Calculated properties

TlCl2 (I41/a) by HSEsol -> V/N 31.0 Å3/atom
La2PBr2 (R-3m) by r2SCAN+rVV10 -> V/N 31.4 Å3/atom
AsPtY (F-43m, cubic) by r²SCAN -> V/N 21.7 Å3/atom
F4LuRb (P4/mmm, tetragonal) by GGA-PBE -> V/N 16.3 Å3/atom
hexagonal GaInO3 (P63/mmc, hexagonal) by HSE -> V/N 11.5 Å3/atom [expt.: volume = 11.42 Å³/atom (diffraction)]
Cr2TaNbO8 (Imm2) by GGA-PBEsol -> V/N 10.7 Å3/atom
Te2Tl (Pmmm, orthorhombic) by r2SCAN+rVV10 -> V/N 33.8 Å3/atom
C5Sc2Ta3 (R-3m, rhombohedral) by GGA-PBE -> V/N 11.6 Å3/atom